Simulation summary

WVS4 (P-6m2, hexagonal) was studied in PBEsol, where its total magnetic moment per atom equals 0.1 μ_B/atom.
Within PBEsol+U, Li2CuO2 (Immm, orthorhombic) is found to have a total magnetic moment per atom of 0.2 μ_B/atom. In the lab, Li2CuO2 (Immm) shows a saturation moment per atom of 0.198 μB (single crystal, in a saturating field, 1.45 K, pulsed-field magnetization to 60 T).
W3VS8 (P-6m2, hexagonal) was studied in PBE+D3(BJ), where its total magnetic moment per atom equals 0.1 μ_B/atom.
LaY3Mn4O12 (P-42m, tetragonal) was studied in PBE+U, where its total magnetic moment per atom equals 0.8 μ_B/atom.
LaBiFe2O6 (P4/mmm, tetragonal) was studied in PBEsol, where its total magnetic moment per atom equals 0.6 μ_B/atom.
BiVS4 (P-6m2, hexagonal) (uniaxial [1-100] strain of +2.4%) was studied in PBE, where its total magnetic moment per atom equals 0.1 μ_B/atom.
Fe7Co (Im-3m, cubic) ((001)-plane biaxial strain: +2.4%, cell clamped out of plane) was studied in PBEsol, where its total magnetic moment per atom equals 2.3 μ_B/atom.
KNaCrO3 (C2/c, monoclinic) was studied in PBE+U, where its total magnetic moment per atom equals 0.3 μ_B/atom.
Within PBE, VO (R-3m, rhombohedral) (uniaxial [0001] strain of -0.5%) is found to have a total magnetic moment per atom of 0.0 μ_B/atom.
Within r²SCAN, MnFe2Pt (Pmm2, orthorhombic) is found to have a total magnetic moment per atom of 2.5 μ_B/atom.
CoNi2Cu (P3m1, trigonal) was studied in LDA, where its total magnetic moment per atom equals 0.7 μ_B/atom.
Within PBE, Co3NiCu3Hg (P-6m2, hexagonal) (lattice fixed to that of Co3NiCu3Zn) is found to have a total magnetic moment per atom of 0.6 μ_B/atom.
Within PBE, LaMnSi2 (Cmcm, orthorhombic) ((100)-plane biaxial strain: +3.6%, cell clamped out of plane) is found to have a total magnetic moment per atom of 0.5 μ_B/atom. Measurements on unstrained LaMnSi2 (Cmcm) find a saturation moment per atom of 0.45 μB (powder, 4.2 K, magnetisation extrapolated to infinite field).
Within PBEsol, CaMnBi2 (P4/nmm, tetragonal) (biaxially strained by -3% in the (110) plane) is found to have a total magnetic moment per atom of 0.0 μ_B/atom.
Within PBEsol, Co3V4Sn4 (P3m1, trigonal) (remark: doubtful) is found to have a total magnetic moment per atom of 0.2 μ_B/atom.
TiCrC2 (P4/mmm, tetragonal) (lattice fixed to that of TiNbC2) was studied in WC, where its total magnetic moment per atom equals 0.4 μ_B/atom.
RhCo (R-3m, rhombohedral) (pressurized to 3 GPa) was studied in PBEsol, where its total magnetic moment per atom equals 1.1 μ_B/atom.
VPtTe4 (P2/m, monoclinic) (biaxially strained by +1.5% in the (100) plane) was studied in LDA, where its total magnetic moment per atom equals 0.3 μ_B/atom.
WReSe4 (P-6m2, hexagonal) was studied in PBEsol, where its total magnetic moment per atom equals 0.0 μ_B/atom.
Ni (uniaxial [110] strain of -1.5%) was studied in PBE, where its total magnetic moment per atom equals 0.7 μ_B/atom. In experiments on unstrained Ni (fcc, Fm-3m), the saturation moment per atom is 0.6 μB.
RbNiCl3 (P6_3/mmc, hexagonal) (biaxially strained by -2% in the (0001) plane) was studied in PBEsol, where its total magnetic moment per atom equals 0.4 μ_B/atom.
Within PBE+U, NbTiO4 (P2_1/c, monoclinic) is found to have a total magnetic moment per atom of 0.2 μ_B/atom.
ordered Sr0.5Ca0.5RuO3 (I-42m, tetragonal) (+3% [100] uniaxial strain, lateral dimensions fixed) was studied in PBE, where its total magnetic moment per atom equals 0.4 μ_B/atom.
Co2Cu (P-3m1) (+2% biaxial strain in the (0001) plane) was studied in r²SCAN, where its total magnetic moment per atom equals 1.2 μ_B/atom.
Within TPSS, FePtNi6 (Pmm2) is found to have a total magnetic moment per atom of 0.9 μ_B/atom.
ZnMnO3 (I4/mcm, tetragonal) was studied in PBEsol, where its total magnetic moment per atom equals 0.0 μ_B/atom.
Bi2FeAlO6 (C2/m, monoclinic) was studied in AM05 (remark: doubtful), where its total magnetic moment per atom equals 0.3 μ_B/atom.
Within HSE06, LiScMn2O4 (Pmmm, orthorhombic) is found to have a total magnetic moment per atom of 0.0 μ_B/atom.
Within PBE, NiCdCuAl (F-43m) (on the lattice of NiPtCuAl) is found to have a total magnetic moment per atom of 0.0 μ_B/atom.
Within r²SCAN, B2 NiMn is found to have a total magnetic moment per atom of 2.4 μ_B/atom.
Within PBE, SbInNi2O6 (R3, rhombohedral) (biaxially strained by +1% in the (0001) plane) is found to have a total magnetic moment per atom of 0.0 μ_B/atom.
Rb3CoF5 (P4/mbm, tetragonal) was studied in PBE+U, where its total magnetic moment per atom equals 0.3 μ_B/atom.